Calculated properties

| Crystal | Space group | Theory | Result | expt. |
|---|---|---|---|---|
| TiMn2 | P6_3/mmc | HSE06 | magnetic moment 0.03 μB per atom | - |
| YCo3B2 | P6/mmm | rVV10 | average volume per atom 11.0 Å³ per atom | volume 11.01 Å³/atom (diffraction) |
| PbF2 (lead difluoride) | Fm-3m | PBE+D3 | zone-centre transverse optical phonon frequency 106 cm-1 | zone-centre TO phonon 103 cm⁻¹ (fluorite, single crystal, infrared) |
| ZrB12 (zirconium dodecaboride) | Fm-3m | r2SCAN, at 300 K with vibrations | average volume per atom 7.9 Å³ per atom | volume 7.81 Å³/atom (140 K, diffraction) |